compound & space group & case & method & remark & result & expt. \\
\hline
CdMnSnO4 & Imma & temperature: 300, mass of: Mn, mass: 112.4 & Boltzmann equation in r²SCAN+U, with Mn's mass set to 112.4 & - & mean width of the phonons, as a share of their frequency, at 300 K by the Boltzmann equation in r2SCAN+U, with one element's mass changed 2.10 %; share of the lattice thermal conductivity that is tunnelling between modes at 300 K by the Boltzmann equation in r2SCAN+U, with one element's mass changed 3.00 %; share of the heat-carrying phonons' scattering that is by four-phonon collisions at 300 K by the Boltzmann equation in r2SCAN+U, with one element's mass changed 6.0 %; free path beyond which half of the heat is carried at 300 K by the Boltzmann equation in r2SCAN+U, with one element's mass changed 82.3 nm & - \\
Ca2InRuO6 & C2/m & - & r2SCAN & - & formation energy -2.2 eV/atom & - \\
HfZr$_7$ & P$\bar{6}$m2 & (11$\bar{2}$1) facet & r2SCAN & - & surface energy 1.9 J/m2 & - \\
Li2CdGeO4 & Pmn21 & - & Boltzmann equation in the hybrid HSE06 & - & share of the lattice thermal conductivity that is tunnelling between modes at 300 K by the Boltzmann equation in HSE06 4.49 %; ratio of the best direction's lattice thermal conductivity to the worst's at 300 K by the Boltzmann equation in HSE06 2.29; lattice thermal conductivity in its worst direction at 300 K by the Boltzmann equation in HSE06 3.89 W/(m K); mean width of the phonons, as a share of their frequency, at 300 K by the Boltzmann equation in HSE06 1.93 %; mean lattice thermal conductivity in HSE06 at 300 K 6.3 W/(m K) & - \\
Cd$_2$Zn$_2$TeS$_3$ & C2 & - & Boltzmann equation in r²SCAN+rVV10 & - & share of the lattice thermal conductivity that is tunnelling between modes at 300 K by the Boltzmann equation in r2SCAN 1.01 %; ratio of the best direction's lattice thermal conductivity to the worst's at 300 K by the Boltzmann equation in r2SCAN 1.11; lattice thermal conductivity in its worst direction at 300 K by the Boltzmann equation in r2SCAN 6.26 W/(m K); mean width of the phonons, as a share of their frequency, at 300 K by the Boltzmann equation in r2SCAN 1.14 %; mean lattice thermal conductivity at 300 K by the Boltzmann equation in r2SCAN 6.52 W/(m K) & - \\
In$_2$Se$_2$S & I4$_1$md & - & r2SCAN & - & density 4.09 g/cm³; energy above competing phases 53 meV/atom; cohesive energy 3.23 eV/atom & - \\
AgCuF4 & P21/c & - & r²SCAN+U & - & bulk modulus 55 GPa & - \\
Sr$_4$Bi$_2$O & I4mm & - & r²SCAN's bands fitted to HSE06's (with spin-orbit coupling) & - & band gap of the bands used, in HSE06 with spin-orbit coupling 0.89 eV & - \\
distrontium cerate & Pbam & - & AMSET without the carriers' screening of phonons (r²SCAN's bands fitted to HSE06's, with spin-orbit coupling) & - & share of polar phonons in the pure crystal's scattering of electrons at 900 K 90 %; ratio of the best axis's peak power factor with electrons at 900 K by AMSET to the worst axis's at that doping 40.9; peak power factor with electrons at 900 K by AMSET along the best axis 1.0 μW/(cm K²); conductivity with 10¹⁹ electrons per cm³ at 900 K by AMSET 0.00 S/cm; mobility with 10¹⁹ electrons per cm³ at 900 K by AMSET 0.0 cm²/(V s) & - \\
zinc orthotitanate & C2/m & - & r2SCAN & - & bulk modulus 81 GPa & Zn2TiO4 (alloy, Fd-3m): bulk modulus = 162 GPa (synchrotron XRD in a diamond-anvil cell) \\
Mg6GaGe2 & Immm & (001) surface & r²SCAN+rVV10 & - & work function 4.1 eV & - \\
ScAsTe & Pnma & (101) facet & r²SCAN+rVV10 & - & surface energy 0.7 J/m2 & - \\
Ca$_2$Pd$_2$Cu & Immm & - & r2SCAN & - & calculated band gap 0.0 eV & - \\
KSr8 & I4/mmm & - & r2SCAN & the magnetic order is undecided & largest atomic moment 0.08 μB; magnetisation 0.04 T; size of the spin polarisation at Fermi level 7 % & - \\
ZnBeTe$_2$ & I$\bar{4}$2d & - & r2SCAN & - & shear modulus 33 GPa; Young's modulus 82 GPa & - \\
HfTi$_2$C & C2/m & - & r2SCAN & - & density 7.52 g/cm³; energy above competing phases 119 meV/atom; cohesive energy 6.29 eV/atom; states at Fermi level 0.69 per eV per atom & - \\
Nb$_6$Zn$_7$ & R$\bar{3}$m & - & r2SCAN & - & shear modulus 99 GPa; Young's modulus 248 GPa & - \\
Mg$_3$MnTe$_4$ & I$\bar{4}$2m & - & HSE06, on the structure from r²SCAN & - & electronic permittivity 5.20 & - \\
Sc3Se2S2 & C2/m & - & r2SCAN & - & resistivity at 300 K of a square wire 8 nm wide in r2SCAN 45.1 μΩ cm & - \\
K$_2$GeSe$_4$ & P2$_1$/c & - & r²SCAN+rVV10 & - & density 3.73 g/cm³; energy above competing phases -19 meV/atom; cohesive energy 3.27 eV/atom & K2GeSe4 (monoclinic): density = 3.65 g/cm³ (X-ray density) \\
strontium thiogallate & Cccm & - & r2SCAN & - & lattice thermal conductivity in its best direction at 300 K by the Boltzmann equation in r2SCAN 6.51 W/(m K) & - \\
Lu$_2$Se$_2$S & Immm & - & r²SCAN's bands fitted to HSE06's (with spin-orbit coupling) & - & band gap of the bands used, in HSE06 with spin-orbit coupling 1.48 eV & - \\
Bi2 Sr1 Zn1 & Cmcm & - & Meep, on r²SCAN+rVV10 & - & contrast of the mask's dense lines 92.9 %; mask's difference in best focus between two pitches 16.2 nm & - \\
Ba$_4$HfO$_6$ & R$\bar{3}$c & - & Boltzmann equation in r²SCAN & - & share of the lattice thermal conductivity that is tunnelling between modes at 300 K by the Boltzmann equation in r2SCAN 16.37 %; ratio of the best direction's lattice thermal conductivity to the worst's at 300 K by the Boltzmann equation in r2SCAN 1.50; lattice thermal conductivity in its worst direction at 300 K by the Boltzmann equation in r2SCAN 1.99 W/(m K); mean width of the phonons, as a share of their frequency, at 300 K by the Boltzmann equation in r2SCAN 3.04 %; mean lattice thermal conductivity in r2SCAN at 300 K 2.32 W/(m K) & - \\
LaAg$_8$Al$_4$ & I4/mmm & - & r²SCAN, from the Fermi surface & - & mean plasma frequency 4.52 eV & - \\
baddeleyite-type NbON & P21/c & - & rev-vdW-DF2 & - & density 6.34 g/cm³; energy above competing phases -47 meV/atom & - \\
Bi$_2$AlSe$_2$BrCl$_4$ & P$\bar{1}$ & (111) facet & r²SCAN+rVV10 & - & surface energy 0.3 J/m2 & - \\
V2InC & P63/mmc & - & r²SCAN with the coupling to phonons & - & Sommerfeld coefficient γ in r2SCAN, with any correction for spin-orbit coupling 7.38 mJ/(mol K²) & - \\
Sc$_5$N$_4$ & I4/m & - & r2SCAN & - & magnetic moment 0.0 μB/atom & - \\
Mo$_2$OsB$_2$ & Pnnm & - & r2SCAN & - & spin polarisation of the current, negative for the minority spin 0.00 %; lowest plasma frequency of any direction 3.21 eV; highest plasma frequency of any direction 4.33 eV; resistivity times mean free path 12.6 10⁻¹⁶ Ω m²; resistivity times mean free path, along the best axis 9.6 10⁻¹⁶ Ω m²; resistivity times mean free path, along the worst axis 17.6 10⁻¹⁶ Ω m² & - \\
zirconium trisulfide & P2$_1$/m & - & HSE06 & - & calculated least direct gap 2.05 eV & smallest direct gap = 2.57 eV (ZrSe3 type, single crystal, E perpendicular to b, optical absorption) \\
Cu$_3$In$_2$AlSe$_6$ & C2 & - & HSE06 & - & formation energy -0.7 eV/atom & - \\